Simulation summary

OFR2 run on Zr2PtPdGa2 [P-6m2] finished: density of states within about 0.2 eV of the Fermi energy = 0.525 states/eV per atom
PET-OMat-S (machine-learned potential) run on C₂TaZr₂ [P6₃/mmc] (remark: without LO-TO splitting) finished: highest optical phonon frequency at Γ = 613 cm-1
BEEF-vdW run on Cd₃Se₄TeZn₂ [R3m] finished: formation energy from the elements = -0.58 eV/atom
r2SCAN+D3(BJ) run on C4H5BrN2O [P-1], at 2 GPa finished: lowest ω_opt(Γ) (< 0 if imaginary) = 44.23 cm-1
PET-MAD-S 1.6 (machine-learned potential) run on MgPd₂Ti [Cmmm] finished: G_H = 36.22 GPa, modulus of elasticity (Hill average) = 97.71 GPa, polycrystalline Poisson's ratio ν (Hill average) = 0.349, isotropic aggregate V_P = 4.585 km s⁻¹, transverse wave speed c_T in a polycrystalline solid = 2.210 km s⁻¹, θ_D from the mean sound velocity = 293.8 K
LDA run on MgZnS2 [P-4m2], -0.75% biaxial strain in the (001) plane finished: E(ε) − E(0) = 0.580 meV per atom, average in-plane stress (tensile positive) = -0.582 GPa
optB88-vdW run on Ba₆CdIn₃Zn₂ [Immm] finished: density of states within about 0.4 eV of the Fermi energy = 0.753 states/eV per atom
PBEsol run on Co₂Np [Fd3̄m] finished: atomic volume = 13.0 A^3/atom; vs expt.: volume 14.56 Å³/atom (diffraction)